{"formula": "BaCaTi2O6", "sg": "Pmm2, No. 25", "xc": "DFT-PBEsol", "remark": "doubtful: it includes the strain energy of another functional's geometry", "formation energy [eV atom⁻¹]": -3.20}
{"formula": "RuCo2NiSi8", "sg": "R3m, No. 160", "case": "-3% uniaxial strain along [0001]", "xc": "DFT-PBE", "mean transverse normal strain [%]": 1.018}
{"formula": "SnHfO4", "sg": "I41/a, No. 88", "xc": "DFT-PBEsol", "remark": "without LO-TO splitting", "ω_max(Γ) [1/cm]": 718}
{"formula": "NaCsGeBr6", "sg": "F-43m, No. 216", "xc": "PET-MAD-S 1.6 (machine-learned potential)", "bulk modulus B0 [GPa]": 15}
{"formula": "Sr2Hf7O16", "sg": "R-3, No. 148", "case": "-2.25% biaxial strain in the (0001) plane", "xc": "DFT-PBE", "E_strain [meV/atom]": 14.66, "mean in-plane stress σ∥ (positive = tensile) [GPa]": -8.201}
{"formula": "AgBF4", "sg": "Cmcm", "xc": "LAK", "remark": "doubtful: it includes the strain energy of another functional's geometry", "formation energy [eV atom⁻¹]": -2.58}
{"formula": "TiVSi2", "sg": "Immm", "case": "+3% uniaxial strain along [001]", "xc": "DFT-PBEsol", "near-Fermi-level density of states (DOS, window half-width ≈ 0.2 eV) [states/eV per atom]": 0.638, "mean Fermi speed [10⁵ m/s]": 4.069, "E_strain [meV/atom]": 4.357, "uniaxial normal stress (compression negative) [GPa]": 3.798}
{"formula": "BaMn2Sb2", "sg": "I4/mmm, No. 139", "case": "-2.4% uniaxial strain along [110]", "xc": "DFT-PBE", "remark": "not the ground state", "near-Fermi-level density of states (DOS, window half-width ≈ 0.2 eV) [states/eV per atom]": 0.819, "spin polarisation near the Fermi level [%]": -37.89, "largest local spin magnetic moment μ_spin [μ_B]": 4.046, "lab value": "unstrained BaMn2Sb2 (tetragonal ThCr2Si2-type, I4/mmm): ordered moment 3.83 μB (single crystal, for Mn, 6 K, single-crystal neutron diffraction)"}
{"formula": "CoTi", "sg": "Pm-3m, No. 221", "xc": "DFT-PBE", "near-Fermi-level density of states (DOS, window half-width ≈ 0.2 eV) [states/eV per atom]": 0.862, "mean Fermi speed [10⁵ m/s]": 3.481, "Voigt–Reuss–Hill shear modulus [GPa]": 68.50, "Young's modulus E in the Hill approximation [GPa]": 180.6, "elastic stiffness constant C11 [GPa]": 257.4, "elastic stiffness constant C12 [GPa]": 119.1, "lab value": "shear modulus 54 GPa, Young's modulus 143 GPa, C11 203 GPa (rectangular parallelepiped resonance), C12 129 GPa (rectangular parallelepiped resonance)"}
{"formula": "CoZnTe2", "sg": "P3m1", "xc": "DFT-PBEsol", "remark": "doubtful", "near-Fermi-level density of states (DOS, window half-width ≈ 0.2 eV) [states/eV per atom]": 0.664, "spin polarisation near the Fermi level [%]": -36.15}
{"formula": "α-germanium", "xc": "GFN1-xTB (tight binding)", "longitudinal wave velocity of the polycrystalline aggregate [km s⁻¹]": 4.782, "transverse acoustic velocity vT in polycrystalline form [km s⁻¹]": 2.574, "Debye temperature derived from elastic moduli [K]": 295.0, "lab value": "longitudinal speed of sound 5400 m/s, transverse speed of sound 3.26 km/s, Debye temperature 360 K (approximate value)"}
{"formula": "TaMoSe2Te2", "sg": "P3m1, No. 156", "case": "+2.4% biaxial strain in the (0001) plane", "xc": "rev-vdW-DF2", "cell length a [Å]": 3.573, "c-axis length [Å]": 13.36, "density [g/cm³]": 7.756, "nearest-neighbor distance averaged over all atoms [Å]": 2.660, "min. Mo–1NN distance [Å]": 2.591, "maximum first-shell Mo–neighbour separation r_max [Å]": 2.751}
{"formula": "Nb2S5", "sg": "I4/mmm, No. 139", "xc": "DFT-PBEsol", "volume per atom [Å³/atom]": 33.6}
{"formula": "cubic barium zirconium oxide", "sg": "Pm-3m, No. 221", "case": "+2% biaxial strain in the (111) plane, other dimensions held", "xc": "DFT-PBE", "nearest-neighbor distance averaged over all atoms [Å]": 2.316, "min. O–1NN distance [Å]": 2.142, "maximum first-shell O–neighbour separation r_max [Å]": 2.142}
{"formula": "MoWO6", "sg": "P4/mmm", "xc": "DFT-PBEsol", "formation energy [eV atom⁻¹]": -2.03}
{"formula": "trigonal Te", "sg": "P3121", "case": "-1% biaxial strain in the (10-10) plane", "xc": "DFT (LDA)", "remark": "without LO-TO splitting", "ω_max(Γ) [1/cm]": 126, "lab value": "unstrained Te (trigonal, P3121): highest zone-centre phonon 140 cm⁻¹ (300 K, Raman scattering)"}
{"formula": "BaSrZr2O6", "sg": "Amm2, No. 38", "case": "-2.4% uniaxial strain along [001]", "xc": "DFT (r2SCAN)", "mh* (harmonic average over directions) [m_0]": 1.287, "E_strain [meV/atom]": 6.005, "uniaxial normal stress (compression negative) [GPa]": -5.629}
{"formula": "cubic caesium lead chloride", "sg": "Pm-3m, No. 221", "xc": "DFT-PBE", "formation energy [eV atom⁻¹]": -1.58}
{"formula": "Co3Pt2Ni3", "sg": "P4mm, No. 99", "xc": "DFT-PBE", "near-Fermi-level density of states (DOS, window half-width ≈ 0.2 eV) [states/eV per atom]": 1.180, "spin polarisation near the Fermi level [%]": -65.50, "largest local spin magnetic moment μ_spin [μ_B]": 1.830}
{"formula": "SnGeBi4Te8", "case": "2D form", "xc": "DFT-PBE", "mh* (harmonic average over directions) [m_0]": 0.688}
{"formula": "ordered W0.5Mo0.5Te2", "case": "2D form", "xc": "DFT (LDA)", "ionization potential [eV]": 5.04}
{"formula": "TiMo2Si2C5", "sg": "R3m, No. 160", "case": "+1.5% uniaxial strain along [1-100]", "xc": "SevenNet-0 (machine-learned potential)", "volume per atom [Å³/atom]": 11.9}
{"formula": "Ti3Al5", "sg": "Pmmm, No. 47", "case": "-1% uniaxial strain along [100]", "xc": "DFT-PBEsol", "maximum first-shell Al–neighbour separation r_max [Å]": 2.934, "mean transverse normal strain [%]": 0.293}
{"formula": "ordered Sn0.75Ge0.25O", "sg": "Cm, No. 8", "xc": "HSE06@PBE", "theoretical lowest direct band-gap energy E_dir [eV]": 2.579}